BaHgSe2 in Pmc21, orthorhombic, on the r2SCAN+rVV10 structure; hybrid DFT (HSE06); computed bandgap energy 1.56 eV; vs observed: band gap = 1.56 eV (optical diffuse reflectance spectroscopy)
DyNiSb in F-43m, cubic; DFT (r2SCAN); average volume per atom 20.9 A^3/atom; vs observed: volume = 20.92 Å³/atom (diffraction)
zinc blende MnS; r2SCAN0; enthalpy of formation -1.37 eV atom⁻¹; vs observed: formation enthalpy = -47.6 kcal/mol, or -1.03 eV/atom (β, sphalerite, 298 K)
rhombohedral Sb2Te3 in R-3m, rhombohedral, on the r2SCAN+rVV10 structure; hybrid DFT (HSE06); computed bandgap energy 0.42 eV; vs observed: band gap = 0.3 eV (300 K)
CrB-type NbB in Cmcm, orthorhombic; DFT-PBEsol; longitudinal acoustic velocity (v_L) 8.55 km s⁻¹; shear wave velocity 5.25 km s⁻¹; Debye temperature 769 K; vs observed: Debye temperature = 566 K (0 K)
Pb2MnO4 in P-421c, tetragonal; r2SCAN+U; unit cell dimension a 12.909 Å; c 5.135 Å; vs observed: a = 12.773, c = 5.142 Å (diffraction)
wurtzite CdSe; optB88-vdW; modulus of elasticity in shear (isotropic) 13.2 GPa; Young's modulus of a randomly oriented polycrystal 36.2 GPa; isotropic Poisson's ratio 0.372; c11 65.6 GPa; c12 40.9 GPa; c13 34.1 GPa; vs observed: shear modulus = 15.3 GPa, Young's modulus = 50 GPa, Poisson's ratio = 0.37, C11 = 74.1 GPa, C12 = 45.2 GPa (single crystal, 298 K), C13 = 39.3 GPa (at room temperature, on a single crystal)
beta-Ag8SnSe6, on the r2SCAN structure; PBE0 (remark: it relaxed far from the starting structure); computed direct gap E_g^dir 1.43 eV; vs observed: band gap = 0.8 eV (powder, optical absorption)
LaB4 in P4/mbm, tetragonal; hybrid DFT (HSE06); unit cell dimension a 7.294 Å; c 4.163 Å; vs observed: a = 7.324, c = 4.181 Å (UB4 type, powder, 298 K, X-ray diffraction)
SrIn2O4 in Pnma, orthorhombic; AM05; computed bandgap energy 2.01 eV; vs observed: band gap = 3.67 eV (orthorhombic, powder, diffuse reflectance)
cotunnite-type SnCl2 in Pnma; DFT (LDA); average volume per atom 23.9 A^3/atom; vs observed: volume = 26.49 Å³/atom (diffraction)
RuO2 in P42/mnm; rVV10; net magnetization 0.00 μB per atom
chalcopyrite AgAlS2; revTPSS; enthalpy of formation -0.70 eV atom⁻¹
V2AlC MAX phase; DFT-PBE (remark: without LO-TO splitting); highest Γ-point phonon frequency 696 cm⁻¹
Cs2ZnGe3Se8 in P212121, orthorhombic; AM05 (remark: it relaxed far from the starting structure); average volume per atom 33.3 A^3/atom; vs observed: volume = 30.14 Å³/atom (293 K, diffraction)
zircon-type HoPO4; DFT (LDA); enthalpy of formation -3.43 eV atom⁻¹; vs observed: formation enthalpy = -1972 kJ/mol (powder, 298.15 K, oxide-melt solution calorimetry)